DFT results

formula; space group; system; method; theoretical widest gap near the Fermi level [eV]; theoretical gap between filled and empty levels [eV]; observed
InAl5N6; Cm; Pb substituting for Al (site 4 of 5), 1 in 10; GGA-PBEsol; 1.223; 0.000; -
Mg5CdO6; C2/m; neutral O vacancy (next to 2 Cd and 4 Mg), 24-atom cell; PBE0; 3.865; 3.865; -
C6Si5Ti; P3m1, #156; neutral silicon vacancy defect (VSi) (site 2 of 5), supercell size: 48 atoms; HSEsol; 0.892; 0.892; -
germanium(IV) nitride; I-43d, #220; neutral nitrogen vacancy defect (VN), supercell size: 28 atoms; r²SCAN; 1.012; 0.000; -
InAlPAs; P3m1; neutral Al-on-In antisite (site 3 of 3), 36-atom cell; DFT-LDA; 0.783; 0.783; -
demicheleite-(Cl) (bismuth sulfide chloride); -; -; PBEsol+D3(BJ); 1.734; 1.734; band gap = 1.89 eV (SbSI type)
ordered AgIn0.5Ga0.5Te2; I-4, #82; -; GGA-PBE; 0.250; 0.250; AgIn0.5Ga0.5Te2 (alloy, I-42d): band gap = 1.16 eV (film, 295 K, optical absorption edge)
ordered W0.5Mo0.5S0.25Se1.75; P3m1, #156; -; HSEsol; 1.057; 1.057; -
AlMnO3; P-1, #2; tin incorporated on the manganese sublattice (SnMn), on 1 of 6 sublattice sites; r²SCAN+rVV10; 0.939; 0.233; -
cristobalite-type BAsO4; I-4; neutral O vacancy, 30-atom cell; r²SCAN; 3.904; 3.904; -
Pb5HfTi4O15; Cm; -; GGA-PBEsol; 1.822; 1.822; -
ordered Si0.875Ge0.125; P-43m, #215; neutral germanium antisite on the silicon site (GeSi) (next to 1 Ge and 3 Si), supercell size: 32 atoms; rSCAN; 0.601; 0.601; -
ZnTlGaO4; R3m; neutral O vacancy (next to 1 Ga), 28-atom cell; HSE06@PBE; 1.436; 1.436; -
MgZn5O6; Cm; -; GGA-PBEsol; 1.078; 1.078; -
ordered WSe1.25S0.75; Cm, #8; phosphorus incorporated on the selenium sublattice (PSe) (site 3 of 5), on 1 of 10 sublattice sites; r²SCAN+rVV10; 0.681; 0.000; -
ordered AlSb0.25P0.25As0.5; Pm, #6; neutral phosphorus antisite on the antimony site (PSb), supercell size: 32 atoms; DFT-LDA; 0.836; 0.836; -